[HSE06] Ca2InNbO6 (P21/c): average volume per atom = 12.4 Å³/atom [lab value: volume 12.52 Å³/atom (diffraction)]
[MS2] α-Zn2BaAs2 (Pnma): average volume per atom = 22.6 Å³/atom [lab value: volume 23.19 Å³/atom (diffraction)]
[BLYP] tetragonal NiLaO2 (P4/mmm): average volume per atom = 13.9 Å³/atom
[r2SCAN] c-Zr3N4 (I-43d): average volume per atom = 11.1 Å³/atom [lab value: volume 10.94 Å³/atom (diffraction)]
[HSE06] chalcopyrite-type ZGP: average volume per atom = 20.1 Å³/atom [lab value: volume 20.05 Å³/atom (diffraction)]
[r2SCAN] chalcopyrite silver indium diselenide: average volume per atom = 28.1 Å³/atom [lab value: volume 27.00 Å³/atom (diffraction)]
[PBEsol] NiSO4 (Cmcm): average volume per atom = 10.5 Å³/atom [lab value: volume 10.68 Å³/atom (diffraction)]
[PBE] Mn3Si (Fm-3m): average volume per atom = 11.2 Å³/atom [lab value: volume 11.67 Å³/atom (diffraction)]
[r2SCAN+D3] FeB-type zirconium monosilicide: average volume per atom = 17.4 Å³/atom [lab value: volume 17.41 Å³/atom (diffraction)]
[OFR2] trigonal tellurium: average volume per atom = 33.1 Å³/atom [lab value: volume 33.99 Å³/atom (diffraction)]
[revPBE+D3] cubic thallium cadmium sulfate (remark: D3 may have made this false): average volume per atom = 15.6 Å³/atom [lab value: volume 14.89 Å³/atom (295 K, diffraction)]
[revPBE] cubic thallium manganese chloride: average volume per atom = 27.0 Å³/atom